Computed values

According to r²SCAN, trigonal SnPb₂SeTe₂ (P3̄m1, no. 164) (+2.4% [112̄0] uniaxial strain, lateral dimensions fixed) has a computed Eg (direct) of 0.639 eV.

At the MACE-MPA-0 (machine-learned potential) level, trigonal CoRh (P3m1, no. 156) shows a Voigt–Reuss–Hill shear modulus of 119.1 GPa, an E_Hill of 305.0 GPa, a second-order elastic constant C11 of 425.9 GPa, a second-order elastic constant C12 of 158.0 GPa, a second-order elastic constant C13 of 128.3 GPa and a second-order elastic constant C33 of 404.9 GPa.

According to r²SCAN, rhombohedral PbCdSe₂ (R3̄m, no. 166) ((0001) biaxial strain, ε = -1.5%) has an energy relative to the unstrained structure of 3.386 meV atom⁻¹ and a half-trace of the in-plane stress tensor (compression negative) of -1.408 GPa.

According to GGA-PBE, SrCa2F6 (I4/mmm) (+1.5% uniaxial strain along [100]) has a computed E_gap of 7.15 eV.

According to PET-OMAD-S (machine-learned potential), alpha-Mg3Bi2 (P-3m1) (remark: without LO-TO splitting) has a highest Γ-point phonon frequency of 223 1/cm.

According to SevenNet-l3i5 (machine-learned potential), orthorhombic Cu₂Zn₃O₅ (Imm2, no. 44) has a lowest ω_opt(Γ) (< 0 if imaginary) of 51.21 1/cm.

According to GGA-PBE, ZnO (zinc(II) oxide) (+1% uniaxial strain parallel to [0001]) has a volume of 12.5 Å3/atom. Measurements on unstrained ZnO (P63mc) find a volume of 11.90 Å³/atom (293 K, diffraction).

According to PBE+U, Rb2Co3SnF12 (R-3m) has a ΔEf of -2.67 eV/atom.

At the PBE+D3(BJ) level, monoclinic PdPtSe₂ (C2/m, no. 12) shows an electronic density of states near the Fermi level (within about 0.2 eV) of 0.558 states/eV per atom.

At the r²SCAN level, a 2D sheet of TaSnSe₂S₂ shows an electron work function of 5.28 eV.

At the PBE+D3(BJ) level, HfSiTe (P4/nmm) shows a volume of 20.9 Å3/atom. In experiments on it, the volume is 21.84 Å³/atom (diffraction).

At the rev-vdW-DF2 level, orthorhombic SnGeSe₂ (Pmn2₁, no. 31) (under biaxial strain of +3.6% in the (010) plane, other dimensions fixed) shows an energy relative to the unstrained structure of 15.56 meV atom⁻¹ and a half-trace of the in-plane stress tensor (compression negative) of 2.543 GPa.